Compound, Space group, System, lab value, Method, Remark, Result
Pd2 Sb1 Sc1, "I4/mmm, No. 139", -, -, r2SCAN+SOC, -, E_f -0.87 eV/atom
TaW2MoSi8, Cmmm, -, -, DFT (PBEsol), without LO-TO splitting, highest optical phonon frequency at Γ 429 cm^-1
Al1 Ga2 In2 N5, "R3m, No. 160", -, -, r2SCAN+rVV10, doubtful: it includes the strain energy of another functional's geometry, E_f -0.57 eV/atom
Au1 C2 Si1 Ta4, "P-6m2, No. 187", -, -, DFT (PBEsol), -, "stiffness matrix element C33 339.4 GPa; stiffness matrix element C44 131.7 GPa; ν_VRH 0.326; speed of sound (longitudinal, polycrystalline) 4.996 km/s; transverse wave speed cT in a polycrystalline solid 2.538 km/s; Debye temperature (elastic) 351.1 K"
Lu2NiZn, Fm-3m, -, -, DFT (PBEsol), -, calculated band-gap energy 0.00 eV
Ga1 V1, "Cmmm, No. 65", -, "Ga1 V1 (phase not stated): band gap 0 eV (a metal, no gap)", vdW-DF-cx, -, calculated band-gap energy 0.00 eV
Hf2 P2 Se1 Te1, "Imm2, No. 44", -, -, DFT (PBEsol), -, E_f -1.01 eV/atom
Ga1 K1 O2, "P-3m1, No. 164", -, -, DFT (PBEsol), -, bulk modulus 116 GPa
Al1 Ga3 P4, "P3m1, No. 156", [0001]–[1-100] shear strain: +5.4%, -, DFT-LDA, -, calculated direct band gap 1.338 eV
α-Ta2C, "P-3m1, No. 164", -, -, LAK, -, density of states N(E) averaged over approximately EF ± 0.2 eV 0.220 states/eV per atom; mean Fermi speed 5.411 10⁵ m/s
W2IrRh, P4/mmm, -, -, optB88-vdW, -, E_f -0.23 eV/atom
Ge1 Mg1 O3, "R32, No. 155", with the lattice vectors of MgSiO3, "unstrained Ge1 Mg1 O3 (Pbca): optical gap 5.68 eV (polycrystal, 295 K, diffuse reflectance)", B3PW91, -, calculated band-gap energy 6.35 eV